Calculated properties

vdW-DF-cx run on NbLuSe₄ [P6̄m2, no. 187], tantalum substituting for niobium (Ta_Nb), doped at 1 in 4, biaxially strained by -1% in the (0001) plane (remark: doubtful: it includes the strain energy of another functional's geometry) finished: substitutional energy = 0.1 eV
DFT-LDA run on hexagonal sodium bismuthide(0001) [P6₃/mmc, no. 194], 14.4 Å thick layer finished: surface energy = 0.3 J m⁻²
DFT-LDA run on β-lithium gallate(100), 5.4 Å thick layer finished: electron affinity = 2.9 eV
DFT (PBE) run on Ag8Br2SI5 [Cm], close pair (remark: doubtful: it includes the strain energy of another functional's geometry) finished: defect pairing energy (negative when pairing is favourable) = -0.073 eV
DFT (PBEsol) run on hafnium titanate(010) [P2₁/m, no. 11], 5.8 Å thick layer finished: electron affinity = 3.4 eV
DFT (PBE) run on Hg₂P₃Cl(001) [C2/c, no. 15], 7.5 Å thick layer (remark: doubtful: the gap is so narrow that the bands may be crossed or inverted) finished: computed band gap Eg = 0.0 eV
r2SCAN meta-GGA run on carbon [Fmmm, no. 69], two-dimensional (2D) nanosheet, N = 3 layers (remark: doubtful) finished: work function = 4.3 eV [expt.: C (P63/mmc): work function = 4.8 eV (film, 7 layers, Kelvin probe force microscopy in ultra-high vacuum)]
DFT (PBE) run on AgCo(112̄0) [R3̄m, no. 166], 5.4 Å thick layer finished: total magnetic moment per atom = 0.9 μB per atom
revPBE run on magnesium sulfide [P6₃mc, no. 186], neutral vacancy on the sulfur sublattice (V_S) (site 2 of 4), Mg-rich limit, 48-atom supercell (remark: doubtful: it includes the strain energy of another functional's geometry) finished: formation energy E_f = 1.2 eV
DFT (PBE) run on Bi₂GaIn, slab cut parallel to the (001) plane, roughly 15 Å in thickness, outermost Bi sites occupied by Sb finished: work function = 4.8 eV
DFT (PBE) run on tantalum disulfide, neutral vacancy on the sulfur sublattice (V_S) in a sheet, 36 atoms/cell (remark: doubtful) finished: work function = 5.1 eV
PBE+D3(BJ) run on titanium oxybromide [Pmmn, no. 59], two-dimensional (2D) nanosheet, N = 2 layers finished: average nearest-neighbour interatomic distance = 2.179 Å, thickness between the outermost atoms = 13.25 Å, average layer spacing d_avg = 7.991 Å
r2SCAN+D3(BJ) run on AgNO2 [Imm2], neutral Ag vacancy, 32-atom cell finished: mean radial shift ⟨Δr⟩ of the defect's first neighbours (negative if inward) = 0.054 Å, maximum change in position of a host atom = 0.240 Å
r2SCAN+rVV10 run on VTiCN(110) [P4/mmm, no. 123], 6.2 Å thick layer finished: density of states within about 0.2 eV of the Fermi energy = 0.645 states/eV per atom
DFT (PBEsol) run on GaInS₃ [R32, no. 155], chlorine substituting for sulfur (Cl_S) (site 1 of 2), on 1 of 18 sublattice sites (remark: doubtful) finished: avg. dopant–NN distance (4 neighbors) = 2.786 Å
DFT (PBEsol) run on zinc-blende gallium bismuthide(110) [F4̄3m, no. 216], 6.7 Å thick layer finished: surface energy = 0.4 J m⁻²
WC run on ReBaO₃ [Pm3̄m, no. 221] finished: density of states within about 0.4 eV of the Fermi energy = 0.556 states/eV per atom
DFT (PBE) run on niobium dioxide [I4₁/a, no. 88], neutral hydrogen interstitial (Hᵢ), O-rich limit, 24-atom supercell finished: formation energy E_f = 1.0 eV
DFT (PBEsol) run on CoThSi₃ [I4mm, no. 107], gallium substituting for silicon (Ga_Si) (5-fold site), on 1 of 15 sublattice sites finished: density of states within about 0.4 eV of the Fermi energy = 0.398 states/eV per atom
PBE+D3(BJ) run on SnHfS₄ [C2/m, no. 12], two-dimensional (2D) nanosheet, 1-layer slab finished: electron affinity = 6.2 eV
r2SCAN meta-GGA run on HfMoN2 [P-6m2], (11-20) surface, 7.3 Å film finished: density of states within about 0.2 eV of the Fermi energy = 0.553 states/eV per atom
DFT (PBE) run on MnCoAs₂(100) [Pmn2₁, no. 31], 3.4 Å thick layer finished: work function = 4.8 eV
DFT (PBE) run on Nb₂GeSe(100) [Imm2, no. 44], 6.9 Å thick layer finished: work function = 4.3 eV
DFT (PBE) run on Hf3ZrS8, sheet finished: ionization potential = 6.4 eV